Task: estimate the MACE-MPA-0 (machine-learned potential) result for ScTaGaAl (Pmm2).
Answer: volume 17 Å³ per atom

Q: What does PBEsol give for WVO4 (Cmmm, #65) (remark: not the ground state)?
A: The volume is 10 Å³ per atom.

When SrCd2Sb2 (P-3m1) is measured, the volume is 30.04 Å³/atom (diffraction).
Q: What does AM05 give for SrCd2Sb2 (C2/m, #12)?
A: The volume is 29 Å³ per atom.

Experimentally, In2O3 (R-3c) has a volume of 12.61 Å³/atom (diffraction).
Q: What does SCAN give for In2O3 (Pbcn)?
A: The volume is 12 Å³ per atom.

Q: What does PBE+D3(BJ) give for In2Al2AsSb3 (Amm2, #38)?
A: The volume is 30 Å³ per atom.

Q: What does PBE give for SrMg (Cmmm, #65)?
A: The volume is 37 Å³ per atom.

Q: What does PBEsol give for Na4TlCl4Br (R-3m, #166)?
A: The volume is 24 Å³ per atom.

Q: What does PBEsol give for CoNiAsP (Pmm2, #25)?
A: The volume is 13 Å³ per atom.

Task: estimate the PBE result for WMo2 (P-3m1, #164).
Answer: volume 16 Å³ per atom

Task: estimate the PBEsol result for InGaTe5 (I-4, #82).
Answer: volume 32 Å³ per atom

Task: estimate the PBEsol result for CaSc2ZrO6 (P21/c, #14).
Answer: volume 13 Å³ per atom

When SiS2 (I-42d) is measured, the volume is 21.34 Å³/atom (diffraction).
Q: What does PBE give for tetragonal SiS2 (I-42d, #122)?
A: The volume is 23 Å³ per atom.

Measurements on Tc (P63/mmc) find a volume of 14.30 Å³/atom (diffraction).
Task: estimate the PBE result for hcp Tc (P63/mmc, #194).
Answer: volume 14 Å³ per atom

Q: What does MACE-MPA-0+D3(BJ) (machine-learned potential) give for InGaN2 (R-3m, #166)?
A: The volume is 11 Å³ per atom.

Task: estimate the GFN1-xTB (tight binding) result for GeSi7 (Cmm2, #35).
Answer: volume 23 Å³ per atom

As measured, Al2Cu (I4/mcm) has a volume of 14.96 Å³/atom (diffraction).
Task: estimate the r2SCAN+D3(BJ)-ATM result for Al2Cu (Cmcm, #63).
Answer: volume 14 Å³ per atom

When GeTe (Fm-3m) is measured, the volume is 27.27 Å³/atom (diffraction).
Q: What does LDA give for alpha-GeTe (R3m)?
A: The volume is 26 Å³ per atom.

Task: estimate the PBE result for TiMoSi4 (F222, #22).
Answer: volume 14 Å³ per atom

Q: What does PBEsol give for InGa2AlSb4 (P3m1, #156)?
A: The volume is 30 Å³ per atom.

Q: What does PBE+D3(BJ) give for SbP (Aem2, #39)?
A: The volume is 24 Å³ per atom.

Task: estimate the PBEsol result for AlInPAs (I212121).
Answer: volume 24 Å³ per atom

Task: estimate the LDA result for Cd4ZnS3Se2 (Imm2).
Answer: volume 24 Å³ per atom

Task: estimate the PET-OMAD-S (machine-learned potential) result for W2GeSi3 (Amm2, #38).
Answer: volume 14 Å³ per atom

Task: estimate the PET-MAD-S 1.6 (machine-learned potential) result for Hf2SiSn (P21/m, #11).
Answer: volume 20 Å³ per atom